crystal, symmetry, system, theory, remark, result, observed
Cd2SnGeAs4, Aem2, -, PET-OMat-S (machine-learned potential), -, Hill-averaged shear modulus GH 21.96 GPa; VRH Young's modulus 56.78 GPa; Γ-point frequency of the computational cell's topmost phonon branch 251.7 cm-1; total energy with respect to the I-42m-ordered phase 1.430 meV per atom; Poisson's ratio (Voigt–Reuss–Hill average) 0.293; longitudinal sound velocity vl (polycrystalline) 3.772 km/s, -
Tl2YBiS4, P2/m, -, PET-OMAD-S (machine-learned potential), -, Hill-averaged shear modulus GH 24.73 GPa; VRH Young's modulus 63.02 GPa; Poisson's ratio (Voigt–Reuss–Hill average) 0.274; longitudinal sound velocity vl (polycrystalline) 3.429 km/s; polycrystalline shear wave velocity 1.912 km/s; elastic-constant Debye temperature TD 215.0 K, -
Al6MoO12, R-3, -, DFT (r2SCAN), -, Hill-averaged shear modulus GH 123.1 GPa; VRH Young's modulus 315.2 GPa; C11 403.5 GPa; C12 139.9 GPa; C13 174.8 GPa, -
ordered Sn0.75Si0.25O2, C222, -, DFT (r2SCAN), -, Hill-averaged shear modulus GH 67.52 GPa; VRH Young's modulus 180.3 GPa; Poisson's ratio (Voigt–Reuss–Hill average) 0.335; longitudinal sound velocity vl (polycrystalline) 6.846 km/s; polycrystalline shear wave velocity 3.411 km/s, -
LuSc5Se4O4, P-1, -, MACE-MPA-0 (machine-learned potential), -, Hill-averaged shear modulus GH 25.00 GPa; VRH Young's modulus 66.30 GPa; Poisson's ratio (Voigt–Reuss–Hill average) 0.326; longitudinal sound velocity vl (polycrystalline) 4.226 km/s; polycrystalline shear wave velocity 2.148 km/s; elastic-constant Debye temperature TD 278.4 K, -
RhC6N6H3, P-31m, -, PET-OMat-S (machine-learned potential), -, Hill-averaged shear modulus GH 22.01 GPa; VRH Young's modulus 57.59 GPa; C11 68.17 GPa; C12 26.09 GPa; C13 62.98 GPa; C33 109.3 GPa, -
Sr4MgZn3Ge4, C2/m, -, PET-OMat-S (machine-learned potential), -, Hill-averaged shear modulus GH 28.42 GPa; VRH Young's modulus 68.19 GPa; Γ-point frequency of the computational cell's topmost phonon branch 297.1 cm-1; total energy with respect to the Imm2-ordered phase -0.281 meV per atom; Poisson's ratio (Voigt–Reuss–Hill average) 0.200; longitudinal sound velocity vl (polycrystalline) 4.046 km/s, -
Ag2UF6, P-62m, -, GAM, -, Hill-averaged shear modulus GH 12.69 GPa; VRH Young's modulus 35.57 GPa; largest single-site spin moment (m_max) 2.007 μ_B; Poisson's ratio (Voigt–Reuss–Hill average) 0.402; longitudinal sound velocity vl (polycrystalline) 3.318 km/s; polycrystalline shear wave velocity 1.345 km/s, -
PbTaNbO6, P-1, P-1 order with 67% unlike pairs, SevenNet-l3i5 (machine-learned potential), -, Hill-averaged shear modulus GH 40.97 GPa; VRH Young's modulus 106.6 GPa; Γ-point frequency of the computational cell's topmost phonon branch 816.1 cm-1; total energy with respect to the Cm-ordered phase 1.014 meV per atom; Poisson's ratio (Voigt–Reuss–Hill average) 0.301; longitudinal sound velocity vl (polycrystalline) 4.562 km/s, -
Al7GaP2As6, Pmm2, -, GFN1-xTB (tight binding), -, Hill-averaged shear modulus GH 30.94 GPa; VRH Young's modulus 80.32 GPa; Poisson's ratio (Voigt–Reuss–Hill average) 0.298; HV (empirical estimate) 4.673 GPa; longitudinal sound velocity vl (polycrystalline) 5.412 km/s; polycrystalline shear wave velocity 2.904 km/s, -
InScGe2O7, C2, keeping the YScGe2O7 lattice, MACE-MPA-0+D3(BJ) (machine-learned potential), -, Hill-averaged shear modulus GH 49.51 GPa; VRH Young's modulus 130.8 GPa; Poisson's ratio (Voigt–Reuss–Hill average) 0.321; longitudinal sound velocity vl (polycrystalline) 6.291 km/s; polycrystalline shear wave velocity 3.231 km/s; elastic-constant Debye temperature TD 455.0 K, -
SrAg2, P6/mmm, -, PET-OMat-S (machine-learned potential), -, Hill-averaged shear modulus GH 15.45 GPa; VRH Young's modulus 40.60 GPa; C11 70.31 GPa; C12 43.51 GPa; C13 22.66 GPa; C33 37.78 GPa, -
wurtzite HgTe, P63mc, -, PET-OMat-S+D3(BJ) (machine-learned potential), -, Hill-averaged shear modulus GH 12.96 GPa; VRH Young's modulus 35.17 GPa; C11 58.92 GPa; C12 35.25 GPa; C13 27.28 GPa; C33 70.75 GPa, "HgTe (F-43m): shear modulus = 14.7 GPa, Young's modulus = 39.4 GPa (290 K, Hill average from single-crystal stiffnesses)"
Hf2Al2C3, C2/m, -, MACE-MPA-0 (machine-learned potential), -, Hill-averaged shear modulus GH 113.6 GPa; VRH Young's modulus 281.1 GPa; Poisson's ratio (Voigt–Reuss–Hill average) 0.238; longitudinal sound velocity vl (polycrystalline) 6.299 km/s; polycrystalline shear wave velocity 3.695 km/s; elastic-constant Debye temperature TD 522.0 K, -
CoNiCu3, Imm2, -, SevenNet-l3i5 (machine-learned potential), -, Hill-averaged shear modulus GH 65.31 GPa; VRH Young's modulus 176.6 GPa; Poisson's ratio (Voigt–Reuss–Hill average) 0.352; longitudinal sound velocity vl (polycrystalline) 5.631 km/s; polycrystalline shear wave velocity 2.690 km/s; elastic-constant Debye temperature TD 400.9 K, -
GaGeS3, P-31m, -, PET-OMAD-S+D3(BJ) (machine-learned potential), -, Hill-averaged shear modulus GH 17.71 GPa; VRH Young's modulus 46.60 GPa; C11 148.8 GPa; C12 43.31 GPa; C13 13.15 GPa; C33 36.90 GPa, -
In4Al3As4P3, R3m, -, PET-OMAD-S (machine-learned potential), -, Hill-averaged shear modulus GH 30.94 GPa; VRH Young's modulus 79.95 GPa; C11 111.1 GPa; C12 43.31 GPa; C13 36.52 GPa; C33 121.7 GPa, -
SnGe5Se5Te, P2/m, -, MACE-MPA-0 (machine-learned potential), -, Hill-averaged shear modulus GH 29.01 GPa; VRH Young's modulus 74.52 GPa; Poisson's ratio (Voigt–Reuss–Hill average) 0.284; longitudinal sound velocity vl (polycrystalline) 4.092 km/s; polycrystalline shear wave velocity 2.246 km/s; elastic-constant Debye temperature TD 257.8 K, -
monoclinic SrC2, -, -, DFT (r2SCAN), -, Hill-averaged shear modulus GH 16.07 GPa; VRH Young's modulus 43.41 GPa; Poisson's ratio (Voigt–Reuss–Hill average) 0.350; longitudinal sound velocity vl (polycrystalline) 4.663 km/s; polycrystalline shear wave velocity 2.239 km/s, -
Ag4Zn2TiGeTe8, C2, -, SevenNet-0 (machine-learned potential), -, Hill-averaged shear modulus GH 9.47 GPa; VRH Young's modulus 26.30 GPa; Poisson's ratio (Voigt–Reuss–Hill average) 0.389; longitudinal sound velocity vl (polycrystalline) 3.057 km/s; polycrystalline shear wave velocity 1.303 km/s; elastic-constant Debye temperature TD 138.5 K, -
C6H17BiN2O5, P-1, -, rVV10, -, Hill-averaged shear modulus GH 5.92 GPa; VRH Young's modulus 15.73 GPa; Poisson's ratio (Voigt–Reuss–Hill average) 0.329, -
Sc2CoIn, P4/mmm, -, MACE-MPA-0 (machine-learned potential), -, Hill-averaged shear modulus GH 37.28 GPa; VRH Young's modulus 97.52 GPa; C11 144.8 GPa; C12 38.82 GPa; C13 74.52 GPa; C33 98.09 GPa, -
Ta7V, Pmmm, -, MACE-MPA-0 (machine-learned potential), -, Hill-averaged shear modulus GH 40.77 GPa; VRH Young's modulus 114.3 GPa; Poisson's ratio (Voigt–Reuss–Hill average) 0.403; longitudinal sound velocity vl (polycrystalline) 4.022 km/s; polycrystalline shear wave velocity 1.624 km/s; elastic-constant Debye temperature TD 210.1 K, -
Pb4N2BrI, R-3m, -, MACE-MPA-0 (machine-learned potential), -, Hill-averaged shear modulus GH 14.41 GPa; VRH Young's modulus 39.37 GPa; C11 66.33 GPa; C12 32.72 GPa; C13 41.65 GPa; C33 83.89 GPa, -
La2Ru4GeSb3, P-4m2, -, DFT (PBEsol), -, Hill-averaged shear modulus GH 35.29 GPa; VRH Young's modulus 97.67 GPa; C11 187.2 GPa; C12 114.6 GPa; C13 115.4 GPa; C33 198.0 GPa, -
SrBiFeTiO6, R3, -, hybrid DFT (HSE06), not the ground state, Hill-averaged shear modulus GH 59.55 GPa; VRH Young's modulus 152.5 GPa; C11 255.5 GPa; C12 105.2 GPa; C13 45.37 GPa; C33 176.0 GPa, -
B4SbAs3, P-43m, -, GFN1-xTB (tight binding), -, Hill-averaged shear modulus GH 113.4 GPa; VRH Young's modulus 270.4 GPa; C11 263.4 GPa; C12 88.08 GPa; C44 134.7 GPa, -
Hf2CS, P63/mmc, on the lattice of Hf2CSe, PET-MAD-S 1.6 (machine-learned potential), -, Hill-averaged shear modulus GH 110.2 GPa; VRH Young's modulus 260.6 GPa; C11 281.9 GPa; C12 56.23 GPa; C13 64.58 GPa; C33 296.1 GPa, -
GeBi2Sb2Se7, P-3m1, -, DFT (LDA), -, Hill-averaged shear modulus GH 31.89 GPa; VRH Young's modulus 78.66 GPa; C11 105.7 GPa; C12 27.38 GPa; C13 31.39 GPa; C33 62.35 GPa, -
PdNi2Cd, P4/mmm, -, PET-OMat-S (machine-learned potential), -, Hill-averaged shear modulus GH 46.61 GPa; VRH Young's modulus 126.0 GPa; C11 178.4 GPa; C12 133.0 GPa; C13 124.3 GPa; C33 159.8 GPa, -
CsHg2GaTe4, I222, on the lattice of CsHg2InTe4, DFT (r2SCAN), -, Hill-averaged shear modulus GH 6.18 GPa; VRH Young's modulus 15.15 GPa; Poisson's ratio (Voigt–Reuss–Hill average) 0.225; longitudinal sound velocity vl (polycrystalline) 1.778 km/s; polycrystalline shear wave velocity 1.059 km/s, -
Pd8Zn2Sb, C2/m, -, PET-OMat-S (machine-learned potential), -, Hill-averaged shear modulus GH 38.54 GPa; VRH Young's modulus 106.0 GPa; Poisson's ratio (Voigt–Reuss–Hill average) 0.375; longitudinal sound velocity vl (polycrystalline) 4.245 km/s; polycrystalline shear wave velocity 1.898 km/s; elastic-constant Debye temperature TD 255.3 K, -